anatase TiO2
functional: DFT (PBE)
remark: without LO-TO splitting
highest-frequency Γ mode without LO–TO splitting: 602 cm^-1
experimental value: highest zone-centre phonon = 639 cm⁻¹ (anatase, powder, Raman)

B1 ZrC, at 15 GPa
functional: PET-MAD-S 1.6 (machine-learned potential)
remark: without LO-TO splitting
highest-frequency Γ mode without LO–TO splitting: 443 cm^-1
experimental value: ZrC (Fm-3m) at ambient pressure: zone-centre TO phonon = 13 THz (zone-centre optical mode, TO and LO not distinguished)

cubic ZrN
functional: optB86b-vdW
remark: without LO-TO splitting
highest-frequency Γ mode without LO–TO splitting: 495 cm^-1

trigonal ordered InSe0.75S0.25 (space group P3m1, No. 156)
functional: PET-OMAD-S+D3(BJ) (machine-learned potential)
remark: without LO-TO splitting
highest-frequency Γ mode without LO–TO splitting: 270 cm^-1

PdIn2Sn2 (space group I4mm)
functional: PET-OMAD-S (machine-learned potential)
remark: without LO-TO splitting
highest-frequency Γ mode without LO–TO splitting: 127 cm^-1

monoclinic VW2Si6 (space group C2/m, No. 12)
functional: PET-OMat-S (machine-learned potential)
remark: without LO-TO splitting
highest-frequency Γ mode without LO–TO splitting: 420 cm^-1

trigonal AlGa2P2As (space group P3m1, No. 156)
functional: GFN1-xTB (tight binding)
remark: without LO-TO splitting
highest-frequency Γ mode without LO–TO splitting: 412 cm^-1

orthorhombic Ga3AsSb2 (space group Imm2, No. 44)
functional: PET-OMAD-S (machine-learned potential)
remark: without LO-TO splitting
highest-frequency Γ mode without LO–TO splitting: 246 cm^-1

tetragonal ordered Sc0.5Al0.5N (space group P4/mmm, No. 123), +3% biaxial strain in the (100) plane, other dimensions held
functional: DFT (PBE)
remark: without LO-TO splitting
highest-frequency Γ mode without LO–TO splitting: 553 cm^-1

2H-InAs, -4.5% biaxial strain in the (0001) plane
functional: GFN1-xTB (tight binding)
remark: without LO-TO splitting
highest-frequency Γ mode without LO–TO splitting: 250 cm^-1
experimental value: InAs (P63mc): highest zone-centre phonon = 217.2 cm⁻¹ (nanostructure, 78 K, Raman scattering)

3R-MoS2 (space group R3m), +0.75% biaxial strain in the (0001) plane
functional: PBE+D3(BJ)
remark: without LO-TO splitting
highest-frequency Γ mode without LO–TO splitting: 460 cm^-1
experimental value: unstrained MoS2 (P63/mmc): highest zone-centre phonon = 470 cm⁻¹ (300 K, infrared reflectivity)

AlB2-type HfB2
functional: DFT (PBEsol)
remark: without LO-TO splitting
highest-frequency Γ mode without LO–TO splitting: 822 cm^-1

tetragonal NaSb (space group P4/mmm, No. 123), +2% biaxial strain in the (001) plane
functional: PET-OMat-S (machine-learned potential)
remark: without LO-TO splitting
highest-frequency Γ mode without LO–TO splitting: 166 cm^-1

InP, +2.4% shear strain between [110] and [001]
functional: DFT (r2SCAN)
remark: without LO-TO splitting
highest-frequency Γ mode without LO–TO splitting: 298 cm^-1
experimental value: unstrained InP (zinc blende, F-43m): highest zone-centre phonon = 305 cm⁻¹ (single crystal, 300 K, Raman scattering)

rhombohedral Al3Ga4N3As4 (space group R3m, No. 160)
functional: PET-MAD-S 1.6 (machine-learned potential)
remark: without LO-TO splitting
highest-frequency Γ mode without LO–TO splitting: 704 cm^-1

cubic Au2Mg (space group Fd-3m, No. 227)
functional: DFT (PBEsol)
remark: without LO-TO splitting
highest-frequency Γ mode without LO–TO splitting: 239 cm^-1

1T-SnSe2
functional: PBE+D3(BJ)
remark: without LO-TO splitting
highest-frequency Γ mode without LO–TO splitting: 240 cm^-1

HfSSe (space group P3m1), +3% biaxial strain in the (0001) plane, other dimensions held
functional: rev-vdW-DF2
remark: without LO-TO splitting
highest-frequency Γ mode without LO–TO splitting: 274 cm^-1

monoclinic ordered Al0.5Ga0.5Sb0.5As0.5 (space group Cm, No. 8)
functional: DFT (PBEsol)
remark: without LO-TO splitting
highest-frequency Γ mode without LO–TO splitting: 351 cm^-1

hexagonal AlBN2 (space group P-6m2, No. 187)
functional: PBE+D3(BJ)
remark: without LO-TO splitting
highest-frequency Γ mode without LO–TO splitting: 1232 cm^-1

RePdAgIn (space group F-43m)
functional: DFT (PBEsol)
remark: without LO-TO splitting
highest-frequency Γ mode without LO–TO splitting: 164 cm^-1

trigonal ordered Mg0.5Zn0.5O (space group P3m1, No. 156)
functional: DFT (r2SCAN)
remark: without LO-TO splitting
highest-frequency Γ mode without LO–TO splitting: 541 cm^-1

trigonal ordered Sn0.2Si0.8C (space group P3m1, No. 156), -3.6% biaxial strain in the (0001) plane
functional: PET-OMat-S (machine-learned potential)
remark: without LO-TO splitting
highest-frequency Γ mode without LO–TO splitting: 943 cm^-1

rhombohedral Sn2CuAu (space group R-3, No. 148)
functional: PW91
remark: without LO-TO splitting
highest-frequency Γ mode without LO–TO splitting: 199 cm^-1